Calculated properties

Within GGA-PBEsol, CdIn2S4 (I-42m) (+4.5% shear strain between [001] and [100]) (remark: doubtful) is found to have an average electronic part of the relative permittivity of 6.369 and an isotropically averaged refractive index n(λ → ∞) of 2.524. When unstrained CdIn2S4 (Fd-3m) is measured, the refractive index is 2.55. When unstrained CdIn2S4 (Fd-3m) is measured, the electronic permittivity is 6.5.
Within r2SCAN meta-GGA, α-dimagnesium tricarbide is found to have an average electronic part of the relative permittivity of 5.148 and an isotropically averaged refractive index n(λ → ∞) of 2.269.
Within GGA-PBEsol, monoclinic Be1 S1 Te1 Zn1 (Pm, monoclinic) (remark: doubtful) is found to have an average electronic part of the relative permittivity of 7.197 and an isotropically averaged refractive index n(λ → ∞) of 2.683.
zinc orthosilicate phase III ((010) biaxial strain, ε∥ = +1%, ε⊥ = 0) was studied in r2SCAN+D3(BJ)-ATM, where its average electronic part of the relative permittivity equals 2.984 and its isotropically averaged refractive index n(λ → ∞) equals 1.727. Experimentally, unstrained Zn2SiO4 (willemite, R-3) has a refractive index of 1.691 (at 589 nm).